HgAu2SiSe4 [I222] was studied in r²SCAN+rVV10, where its formation energy per atom equals -0.22 eV/atom.
Pd$_{5}$In$_{4}$ [P$\bar{3}$m1, No. 164] was studied in DFT-r2SCAN, where its crystallographic density D$_{x}$ equals 10.64 g/cm3, its ΔE vs. competing phases equals 49 meV per atom, its energy of cohesion equals 3.88 eV/atom and its total DOS at the Fermi energy equals 0.35 per eV per atom.
LiBeN [P2$_{1}$/c, No. 14] was studied in DFT-r2SCAN, where its volume per atom equals 7.9 Å³ per atom. As measured, LiBeN (P21/c) has a volume of 8.58 Å³/atom (diffraction).
HgFe$_{2}$NbO$_{6}$ [Immm, No. 71] was studied in r²SCAN+U, where its formation energy per atom equals -1.88 eV/atom.
Within DFT-HSE06, HgSnF$_{8}$ [P$\bar{1}$, No. 2] is found to have a calculated band gap E$_{g}$ of 1.73 eV.
YIr4B4 [P42/nmc] was studied in DFT-PBE, where its crystallographic density D$_{x}$ equals 13.76 g/cm3, its ΔE vs. competing phases equals 54 meV per atom, its energy of cohesion equals 7.01 eV/atom and its total DOS at the Fermi energy equals 0.41 per eV per atom.
GdHgCd [P6$_{3}$/mmc, No. 194] was studied in DFT-PBE, where its largest site-resolved magnetic moment equals 7.10 μB, its magnetisation μ$_{0M}$ equals 1.14 T, its magnitude of the spin polarisation P at the Fermi energy equals 4 % and its energy gain of the FM state over the most stable alternative spin configuration equals 7 meV per magnetic atom.
Within r²SCAN+rVV10, AuO [C2/m, No. 12] is found to have a net spin moment of 0.00 μB per atom.
Within PBE0, matlockite-type barium fluorochloride [P4/nmm, No. 129] is found to have a formation energy per atom of -3.48 eV/atom.
Within DFT-r2SCAN, Hf$_{2}$Ti$_{3}$S$_{2}$ [C2/m, No. 12] (remark: the magnetic order is undecided) is found to have a net spin moment of 0.11 μB per atom.
RbTmO$_{2}$ [R$\bar{3}$m, No. 166] was studied in DFT-PBE, where its bulk modulus B$_{0}$ equals 84 GPa.
Within PBEsol+U+V (U and V by linear response), tetragonal spinel CoV$_{2}$O$_{4}$ (element: V) is found to have a PBEsol+U+V max. site moment of 2.50 μB.
Co$_{3}$Be$_{2}$P [P2$_{1}$2$_{1}$2$_{1}$, No. 19] (nonmagnetic calculation) was studied in DFT-r2SCAN, where its crystallographic density D$_{x}$ equals 6.76 g/cm3, its energy of cohesion equals 4.46 eV/atom and its total DOS at the Fermi energy equals 0.548 per eV per atom.
Within r²SCAN+U, Ra$_{2}$MnCl$_{6}$ [P$\bar{3}$, No. 147] is found to have a net spin moment of 0.00 μB per atom.
Within r²SCAN+D4, Bi$_{3}$Al$_{2}$Te$_{3}$Br$_{9}$ [Cm, No. 8] is found to have a crystallographic density D$_{x}$ of 4.81 g/cm3 and a ΔE vs. competing phases of 25 meV per atom.
Within DFT-r2SCAN, NaAcVO$_{4}$ [P4/nmm, No. 129] is found to have a crystallographic density D$_{x}$ of 6.47 g/cm3, a ΔE vs. competing phases of 43 meV per atom and an energy of cohesion of 5.87 eV/atom.
Within DFT-r2SCAN, Ca$_{5}$Mg$_{12}$Al$_{12}$ [I$\bar{4}$3m, No. 217] is found to have a formation energy per atom of -0.16 eV/atom.
cesium hexafluorohafnate [Fm$\bar{3}$m, No. 225] was studied in DFT-r2SCAN, where its net spin moment equals 0.00 μB per atom.
Within r²SCAN+D4, NeLiBr [P6$_{3}$mc, No. 186] is found to have a net spin moment of 0.00 μB per atom.
Within r²SCAN+rVV10, Th$_{2}$CCl$_{2}$ [P$\bar{3}$m1, No. 164] is found to have a formation energy per atom of -1.67 eV/atom.
Within DFT-r2SCAN, manganese telluride [P$\bar{3}$m1, No. 164] is found to have a formation energy per atom of -0.59 eV/atom. Measurements on MnTe (P63/mmc) find a formation enthalpy of -26.6 kcal/mol, or -0.577 eV/atom (298 K, calorimetry).
Within DFT-PBE, SiBPO$_{6}$ [P1, No. 1] is found to have a crystallographic density D$_{x}$ of 2.79 g/cm3 and an energy of cohesion of 6.06 eV/atom.
Within r²SCAN+rVV10, Na$_{3}$Ni$_{10}$O$_{20}$ [P$\bar{1}$, No. 2] is found to have a crystallographic density D$_{x}$ of 4.26 g/cm3, a ΔE vs. competing phases of 27 meV per atom and an energy of cohesion of 4.47 eV/atom.
BaAlBO4 [R3c] was studied in DFT-r2SCAN, where its crystallographic density D$_{x}$ equals 4.20 g/cm3, its ΔE vs. competing phases equals 24 meV per atom and its energy of cohesion equals 6.40 eV/atom.